When antimony tritelluride (Sb₂Te₃) (#12) is calculated with rev-vdW-DF2, the mean atomic volume is 33 Å3/atom. Experimentally, Sb2Te3 (R-3m) has a volume of 31.97 Å³/atom (302 K, diffraction).

We ran DFT (PBEsol) on Sn₇Co₁₆Fe₈B (#225) and found that its mean atomic volume is 12 Å3/atom.